Simulation summary

Fe2AlB2 (Cmmm), 120° spiral spin structure | LDA | net moment: 0.0 μB per atom [experimental value: Fe2AlB2 (Cmmm): net moment = 0.48 μB/atom (at 2 K, by magnetometry, on a single crystal)]
PbIn2O4 (Fd-3m) | PBEsol (remark: without LO-TO splitting) | top optical phonon: 550 cm⁻¹
Al5As4Sb (I-4), uniaxial strain ∥ [001]: +0.75% | vdW-DF2 | mean electron mass: 0.07 electron masses
Sr2AlNbO6 (P4/mmm), uniaxial strain ∥ [001]: +1% | r2SCAN | energy relative to the unstrained cell: 0.754 meV/atom | uniaxial stress, positive in tension: 2.341 GPa